Computed values

Q: What does MACE-MPA-0 (machine-learned potential) give for cubic calcium metagermanate perovskite [Pm$\bar{3}$m, no. 221]?
A: The volume is 10.9 Å³/atom.
When CaGeO3 (Pnma) is measured, the volume is 10.32 Å³/atom (diffraction).

Task: estimate the LDA result for InB$_{2}$N$_{2}$P [P3m1, no. 156].
Answer: volume 11.8 Å³/atom

Q: What does PBEsol give for CoPtO$_{2}$ delafossite?
A: The volume is 10.1 Å³/atom.

Q: What does vdW-DF2 give for the cobalt aluminum silicide Co$_{2}$AlSi [Fm$\bar{3}$m, no. 225] (under biaxial strain of -0.8% in the (110) plane)?
A: The volume is 11.5 Å³/atom.

Q: What does r²SCAN give for ordered Sc$_{0.75}$In$_{0.25}$N [P$\bar{4}$3m, no. 215]?
A: The volume is 14.7 Å³/atom.

Task: estimate the optB88-vdW result for Ga$_{2}$In$_{2}$AsP$_{2}$Sb [P2, no. 3].
Answer: volume 26.9 Å³/atom

Q: What does HISS give for zirconium disilicide (ZrSi$_{2}$) [Cmcm, no. 63]?
A: The volume is 16.4 Å³/atom.
Experiment gives it a volume of 16.71 Å³/atom (diffraction).

Task: estimate the PET-OMAD-S (machine-learned potential) result for YPt2Cu [I4/mmm].
Answer: volume 16.5 Å³/atom

Q: What does rVV10 give for CuC2NH2I [P-1]?
A: The volume is 15.1 Å³/atom.

Task: estimate the r²SCAN result for NbRu$_{5}$Al$_{4}$ intermetallic [P4/mmm, no. 123].
Answer: volume 13.8 Å³/atom

Q: What does HSE06 give for NaCl-type indium(III) arsenide?
A: The volume is 22.9 Å³/atom.
As measured, InAs (F-43m) has a volume of 27.79 Å³/atom (diffraction).

Q: What does MACE-MPA-0 (machine-learned potential) give for the strontium iridium germanide SrIrGe$_{2}$ [R$\bar{3}$m, no. 166]?
A: The volume is 21.8 Å³/atom.

Q: What does r²SCAN give for the rubidium potassium magnesium hydride RbKMgH$_{4}$ [I4mm, no. 107] (at p = 10 GPa)?
A: The volume is 12.8 Å³/atom.

Q: What does PBEsol give for Rb2KInI4 [P2/m]?
A: The volume is 44.9 Å³/atom.

Task: estimate the WC result for Hf$_{2}$WPt intermetallic [Fm$\bar{3}$m, no. 225].
Answer: volume 17.7 Å³/atom

Task: estimate the OFR2 result for TiNb$_{2}$Mo intermetallic [Fm$\bar{3}$m, no. 225].
Answer: volume 16.7 Å³/atom